First-principles data

Ga2SeTe2 in Imm2, (001) in-plane biaxial strain of +1% by LDA → V/N 27.9 A^3/atom
In2Si2O7 in C2/m, +1% uniaxial strain along [001] by HSE06 → V/N 12.0 A^3/atom; vs experiment: unstrained In2Si2O7 (C2/m): volume = 11.89 Å³/atom (300 K, diffraction)
silver cadmium iodide (Ag2CdI4) in P-42m by PET-OMat-S (machine-learned potential) → V/N 40.1 A^3/atom
Na2ZnSiSe4 in I-4 by PET-OMAD-S (machine-learned potential) → V/N 25.2 A^3/atom
CdSiN2 in I-42d by PBEsol → V/N 11.7 A^3/atom
alpha-Sr2VO4 in I4/mmm, +1.6% biaxial strain in the (100) plane by r2SCAN → V/N 13.3 A^3/atom; vs experiment: unstrained Sr2VO4 (I4/mmm): volume = 13.22 Å³/atom (diffraction)
cerium copper germanide (CeCuGe) in P63/mmc by PET-OMat-S (machine-learned potential) → V/N 20.6 A^3/atom; vs experiment: volume = 21.28 Å³/atom (diffraction)
barium silicide (BaSi) in Cmcm by PBEsol → V/N 30.0 A^3/atom; vs experiment: volume = 30.97 Å³/atom (diffraction)
Ta2GaC in R3m by r2SCAN → V/N 14.1 A^3/atom
magnesium lanthanum titanium oxide (MgLa2TiO6) in C2/m, +2.4% strain applied along the [001] axis by PBEsol → V/N 12.1 A^3/atom; vs experiment: unstrained MgLa2TiO6 (P21/c): volume = 12.10 Å³/atom (diffraction)
Sn3Si7 in I-4m2, at 1.5 GPa by LDA → V/N 23.0 A^3/atom
barium tin fluoride (BaSnF6) in R-3m, -2% strain applied along the [11-20] axis by HSE06 → V/N 15.4 A^3/atom